formula, symmetry, case, functional, remark, result, experiment
Lu2MoO6, C2/c, -, "G0W0@r2SCAN, before the exciton", -, "theoretical band gap by G0W0, before the exciton 3.92 eV", -
MgBe₂Te₃, Cmc2₁, temperature: 300, r2SCAN, -, lattice thermal conductivity along c at 300 K by the Boltzmann equation in r2SCAN 18.36 W/(m K), -
Ag₂BeSnTe₄, I4̄2m, -, r2SCAN, -, shear modulus 17 GPa; Young's modulus 45 GPa, -
GaPO4, I-4, -, r2SCAN, -, "least Grüneisen parameter of a zone-centre line above 50 cm⁻¹ -0.16; highest zone-centre line's Grüneisen parameter 0.04; highest zone-centre line's slope with pressure 1.66 cm⁻¹ per GPa; highest vibration at Γ, without the longitudinal shift 1065 cm⁻¹; slope with pressure of the highest Raman-active line 1.66 cm⁻¹ per GPa; bulk modulus under hydrostatic pressure 25 GPa", -
Lu₃B₅O₁₂, Pmna, -, G0W0@r2SCAN (with r2SCAN's spin-orbit coupling added), -, theoretical least direct gap by G0W0 with spin-orbit coupling 8.22 eV; theoretical excess of the least direct gap over the band gap by G0W0 with spin-orbit coupling 0.05 eV, -
Zn₂SiO₄-I, -, -, HSE06, -, volume 12.5 Å³/atom, volume 12.46 Å³/atom (diffraction)
half-Heusler NbCoSb, F4̄3m, -, "r2SCAN, from the optical spectrum", -, plasma energy of the free electrons 3.02 eV, -
Y₃Rh₆Ga₅, Pmmn, -, r2SCAN, -, bulk modulus 138 GPa, -
alpha-BiB₃O₆, C2, -, "r2SCAN with independent particles and HSE06's gap, where absorption reaches 1 per μm", "by direct transitions alone, 0.38 eV above the indirect gap", photon energy at which absorption reaches 1 per μm 5.81 eV, -
Mg₂HgSe₃, Cc, -, HSE06, -, theoretical band gap 2.20 eV, -
LiGaSi, F-43m, -, phonons at Γ and the response to a field (r2SCAN), -, "static permittivity, as AMSET was given it 20.4; polar phonon's effective energy 48 meV", -
Sc2BiTe, P63/mmc, -, r2SCAN, -, density 6.70 g/cm³; energy above competing phases 15 meV/atom; cohesive energy 4.25 eV/atom; states at Fermi level 0.62 per eV per atom, -
Ba2La2Se5, Cmce, -, r2SCAN, -, volume 30.7 Å³/atom, -
Dy₂Tl, Pmmn, (121) surface plane, r2SCAN, -, surface energy 1.12 J/m2, -
LaIrGe₂, Cmcm, (001) surface plane, r2SCAN, -, surface energy 1.14 J/m2, -
Ag₂PbTe₂S, Cmc2₁, -, r2SCAN+rVV10, -, net moment 0.00 μB/atom, -